{"formula": "MoVS2Se2", "sg": "P-6m2", "xc": "PBE+D3(BJ)", "density of states within about 0.2 eV of the Fermi energy [states/eV per atom]": 0.246, "spin polarisation in the vicinity of the Fermi level [%]": -6.26, "max. atomic spin moment m_s [Bohr magnetons]": 0.778}
{"formula": "WVS3Te", "sg": "P3m1", "xc": "DFT (LDA)", "total magnetic moment per atom [Bohr magnetons per atom]": 0.00}
{"formula": "VMnZn6", "sg": "P4/mmm", "xc": "DFT-PBEsol", "remark": "doubtful", "a-axis length [Å]": 3.772, "c lattice constant [Å]": 7.378, "ρ [g/cc]": 7.879, "mean distance to the closest neighbouring atom [Å]": 2.629, "minimum distance from Mn to its nearest neighbors [Å]": 2.620, "longest Mn bond length in the first coordination shell [Å]": 2.667}
{"formula": "lead titanium oxide (PbTiO3)", "sg": "Amm2", "case": "+1.5% biaxial strain parallel to (001)", "measured": "unstrained PbTiO3 (tetragonal perovskite, P4mm): highest zone-centre phonon = 626.8 cm⁻¹ (ceramic, 300 K, unpolarised Raman)", "xc": "DFT-PBE", "remark": "without LO-TO splitting", "highest phonon wavenumber at q = 0 (without LO–TO splitting) [1/cm]": 578}